First-principles data

Calculations on AgAuSiSe$_{3}$ (Cc) with HSE06 hybrid DFT yield a calculated least direct gap of 2.41 eV.
With HSE06 hybrid DFT, we obtain for MgBeSe$_{2}$ (I$\bar{4}$2d) a calculated least direct gap of 3.62 eV.
Calculations on LiBiSe$_{2}$ (I4$_{1}$/amd) with HSE06 hybrid DFT yield a calculated least direct gap of 0.99 eV.
With HSE06 hybrid DFT, we obtain for KB$_{3}$S$_{5}$ (P1) a calculated least direct gap of 3.58 eV.
With r2SCAN meta-GGA, we obtain for ZnZrN2 (Pna21) a calculated least direct gap of 3.27 eV.
In experiments on BeP2 (phase not stated), the density is 2.49 g/cm³. Calculations on BeP$_{2}$ (I4$_{1}$/amd) with HSE06 hybrid DFT yield a calculated least direct gap of 0.41 eV, a density of 2.53 g/cm³ and an energy above competing phases of 63 meV/atom.
Calculations on Cs5CuNi2Al2O10 (P1) with HSE06 hybrid DFT yield a calculated least direct gap of 3.09 eV, a calculated band gap with spin-orbit coupling of 3.09 eV, a density of 4.15 g/cm³ and an energy above competing phases of 32 meV/atom.
In experiments on V2O5 (Pmmn), the smallest direct gap is 2.3 eV (powder, diffuse reflectance). Calculations on V2O5 (Fdd2) with HSE06 hybrid DFT yield a calculated least direct gap of 4.17 eV.
Calculations on FeAsO$_{4}$ (Cmmm) with r2SCAN+U yield a calculated least direct gap of 1.79 eV and a calculated band gap with spin-orbit coupling of 1.79 eV.
With HSE06 hybrid DFT, we obtain for Bi$_{2}$Ge$_{3}$Se$_{6}$ (Cm) a calculated least direct gap of 0.71 eV.
With HSE06 hybrid DFT, we obtain for InSn$_{2}$Br$_{5}$ (I4/mcm) a calculated least direct gap of 2.89 eV.
In experiments on TiO2 (anatase, I41/amd), the smallest direct gap is 3.5 eV. In experiments on TiO2 (phase not stated), the density is 4170 kg/m³ (rhombic form). With HSE06 hybrid DFT, we obtain for TiO$_{2}$ (P321) a calculated least direct gap of 4.12 eV, a density of 4.36 g/cm³ and an energy above competing phases of 61 meV/atom.
With HSE06 hybrid DFT, we obtain for BaAgTiTaO$_{6}$ (F$\bar{4}$3m) a calculated least direct gap of 3.19 eV, a calculated band gap with spin-orbit coupling of 3.04 eV, a density of 7.59 g/cm³ and an energy above competing phases of 73 meV/atom.
With HSE06 hybrid DFT, we obtain for Tb4Ga2O9 (P21/c) (remark: 4f levels left out) a calculated least direct gap of 5.14 eV.
Measurements on GaN (F-43m) find a band gap of 3.3 eV (zincblende, low temperature). With r2SCAN meta-GGA, we obtain for cubic GaN a calculated least direct gap of 2.17 eV.
Experimentally, ZnCo2O4 (Fd-3m) has an optical gap of 2.26 eV (film, optical transmission). With HSE06 hybrid DFT, we obtain for ZnCo2O4 (P2/m) a calculated least direct gap of 3.05 eV.